Calculated properties

tetragonal Al2Cu2CoPtTa2 (P-4m2); HSEsol; average volume per atom 13.8 A^3/atom
tetragonal MoHf5Si4 (P4/m); DFT (r2SCAN); average volume per atom 17.2 A^3/atom
tetragonal Pt2HfScSr (I-4m2); MACE-MPA-0 (machine-learned potential); average volume per atom 24.0 A^3/atom
monoclinic InAlB4SbAs5 (Cm); PET-OMAD-S (machine-learned potential); average volume per atom 17.7 A^3/atom
orthorhombic Ga2CuAuAg (Fmm2); PET-OMat-S (machine-learned potential); average volume per atom 16.4 A^3/atom
cubic Sn2Sc6N (Fm-3m); r²SCAN+D3(BJ)-ATM; average volume per atom 19.8 A^3/atom
cubic Rh3W (Pm-3m); DFT (r2SCAN); average volume per atom 14.1 A^3/atom [experimental value: Rh3W (P63/mmc): volume 14.00 Å³/atom (diffraction)]
monoclinic V2Ti2Si3 (C2/m); MACE-MPA-0 (machine-learned potential); average volume per atom 13.9 A^3/atom
monoclinic BeMgSe2 (Cm); DFT (r2SCAN); average volume per atom 21.4 A^3/atom
Co3NiCu4 (Fmm2); DFT (r2SCAN); average volume per atom 11.2 A^3/atom
monoclinic VZrS4 (Pc); SevenNet-l3i5 (machine-learned potential) (remark: doubtful: it relaxed to a cell whose proportions differ from the given one's by over 8%); average volume per atom 18.2 A^3/atom
monoclinic ZrO (zirconium(II) oxide) (C2/m); MACE-MPA-0 (machine-learned potential); average volume per atom 13.9 A^3/atom [experimental value: ZrO (Fm-3m): volume 12.33 Å³/atom (diffraction)]
Ni4MnFe3 (I4/mmm); DFT-LDA; average volume per atom 10.3 A^3/atom
triclinic Ti5Hf3C2N4 (P1); DFT (PBEsol); average volume per atom 11.8 A^3/atom
BaLaSr2Zn (Cmcm); DFT (PBEsol); average volume per atom 40.5 A^3/atom
cubic CoRhHfSc (F-43m); DFT (r2SCAN); average volume per atom 16.4 A^3/atom
tetragonal RuSmGe (P4/nmm); hybrid DFT (HSE06); average volume per atom 22.1 A^3/atom [experimental value: RuSmGe (Pnma): volume 19.11 Å³/atom (diffraction)]
tetragonal Ru2SrGeAs (I4mm); DFT (PBEsol); average volume per atom 18.6 A^3/atom
RhNi3Si2 (Pmc21); DFT (r2SCAN); average volume per atom 11.5 A^3/atom
monoclinic Tl2LaAcTeSe3 (Pm); hybrid DFT (HSE06); average volume per atom 35.1 A^3/atom
triclinic Sn2AuNi3Sb (P1); hybrid DFT (HSE06); average volume per atom 17.2 A^3/atom
monoclinic SnZn3Pd4La4 (Pm); DFT (PBEsol); average volume per atom 21.4 A^3/atom
tetragonal Sn4AlCu3Ca2 (P-4m2); DFT (r2SCAN); average volume per atom 21.6 A^3/atom
monoclinic Rb8SeSTe2 (P2/m); MACE-MPA-0+D3(BJ) (machine-learned potential); average volume per atom 45.2 A^3/atom